Simulation summary

TaAs2 (C2/m), (001) surface, 20.2 Å film; PBEsol; surface energy σ: 2.07 J m-2
MoTaS₃Se (P3m1), Se-site As, substituted fraction x = 1/4; PBE+D3(BJ); lattice parameter a: 3.261 Å; length of lattice vector c: 12.03 Å; mean dopant-site bond length (CN = 3): 2.565 Å; relative change in volume per atom: -0.790 %
Si₃Ge₂Sn (Imm2); PBEsol (remark: doubtful: the gap is so narrow that the bands may be crossed or inverted); calculated bandgap: 0.12 eV
KLaZrTiO₆ (I4̄); MACE-MPA-0 (machine-learned potential); highest Γ-point phonon frequency of the simulation cell: 748.2 cm^-1
MnSeO3 (Pnma), (100) surface, 12.0 Å film; LDA (remark: not the ground state); maximum local spin moment: 4.802 Bohr magnetons
C49 TiSi2 (Cmcm); r2SCAN; near-Fermi-level density of states (DOS, window half-width ≈ 0.4 eV): 0.265 states/eV per atom
CeFeNiSi (Cmcm); PET-OMat-S (machine-learned potential); lowest zone-center optical phonon frequency (negative if imaginary): 75.95 cm^-1
TiAlGa₂O₆ (R3); r2SCAN; near-Fermi-level density of states (DOS, window half-width ≈ 0.4 eV): 0.271 states/eV per atom; spin polarisation near the Fermi level: 99.32 %; maximum local spin moment: 0.899 Bohr magnetons
TiTaAl₆ (Cmmm), neutral N interstitial defect, supercell size: 32 atoms, reference: pure elements; PET-OMAD-S (machine-learned potential); E_form: -0.23 eV
rutile titanium dioxide (P4₂/mnm), (0 0 1) surface plane, 5.8 Å thick film; LDA; VBM depth below vacuum: 7.10 eV; vs measured: ionisation energy 7.36 eV (single crystal, (001) face, photoelectron spectroscopy)
KGdO₂ (R3̄m), (112̄0) surface plane, 5.2 Å thick film; PBEsol; surface energy σ: 1.22 J m-2
SbNi₂AlO₆ (R3), neutral missing Ni atom (site 1 of 2), supercell size: 40 atoms, reference: pure elements; PBEsol (remark: doubtful: it includes the strain energy of another functional's geometry); E_form: 1.19 eV
LiPd₂Sb (Fm3̄m); MACE-MPA-0 (machine-learned potential); average volume per atom: 16.2 Å³ per atom
ordered Na₂Si₀.₅Ge₀.₅S₂O (Cm); PBEsol; m_e*: 0.41 m_e
HfCoNiSi₂ (I4̄m2); PBEsol; lattice parameter a: 3.688 Å; length of lattice vector c: 9.631 Å
NbSiC2 (P63mc); MACE-MPA-0 (machine-learned potential); average volume per atom: 12.8 Å³ per atom
ordered Al₀.₅In₀.₂₅Ga₀.₂₅Te (I222); AM05 (remark: doubtful: the cell and its end members may not have kept one structure); ΔE_mix vs. I4̄2m In₃GaTe₄ and I4̄2m Al₃GaTe₄: -44.14 meV/atom
Nb₃MoCN₂ (I4mm), (1 0 0) surface plane, 10.9 Å thick film; PET-OMat-S (machine-learned potential); surface energy σ: 1.25 J m-2
α-quartz SiO2 (P3221), (0001) surface, 10.9 Å film; PBE+D3(BJ) (remark: doubtful: it includes the strain energy of another functional's geometry); surface energy σ: 2.37 J m-2; vs measured: SiO2 (quartz, P3121): mean surface energy 0.78 J/m² (powder)
LiNO₂ (Imm2), (1 1 0) surface plane, 13.9 Å thick film; PBE; E_vac − E_CBM: 4.21 eV
lithium hydride (Fm3̄m), (1 1 0) surface plane, 5.7 Å thick film; PBE; calculated bandgap: 3.36 eV
bcc tantalum, (1 1 0) surface plane, 9.3 Å thick film; PBEsol; mean NN distance: 2.765 Å; height difference between the highest and lowest nuclei in the film: 6.767 Å; shortest interatomic contact: 2.765 Å
InGa₂AlPN₃ (Pm); MACE-MPA-0 (machine-learned potential); average volume per atom: 14.4 Å³ per atom
NiSi₂P₃ (Imm2), (0 1 0) surface plane, 11.1 Å thick film; r2SCAN; work function: 5.72 eV
Re₂MoO₉ (Cmmm), neutral missing Re atom, supercell size: 24 atoms, reference: pure elements; PBE (remark: doubtful); E_form: 11.25 eV
ZnO (F-43m), (110) surface, 8.2 Å film; PBE; VBM depth below vacuum: 5.93 eV; vs measured: ZnO (P63mc): ionisation energy 7.82 eV (photothreshold)
Bi2O2S (I4/mmm), (101) surface, 3.7 Å film; PBE; VBM depth below vacuum: 5.21 eV
In₂Sc₅N₇ (C2/m); PBE; average volume per atom: 12.0 Å³ per atom
2H-WTe2 (P63/mmc), sheet, 3 layers; rev-vdW-DF2; calculated bandgap: 0.96 eV; vs measured: WTe2 (1T'): band gap 0.06 eV (monolayer, film, epitaxial, approximate, spin-orbit gap, STS and ARPES)
Sc₃InGa₂N₆ (Cm); rev-vdW-DF2; calculated largest energy gap near the Fermi level: 1.415 eV; calculated energy of the lowest unoccupied state relative to the highest occupied state: 1.415 eV
ordered In₀.₆₂₅Ga₀.₃₇₅Se₀.₆₂₅S₀.₃₇₅ (P1), neutral missing Se atom (site 4 of 5), calculated in a cell of 32 atoms; optB86b-vdW; calculated largest energy gap near the Fermi level: 0.624 eV; calculated energy of the lowest unoccupied state relative to the highest occupied state: 0.624 eV
CuAgI2 (P-4m2); r2SCAN (remark: doubtful: it includes the strain energy of another functional's geometry); ΔE_mix vs. F4̄3m CuI and F4̄3m AgI: 9.296 meV/atom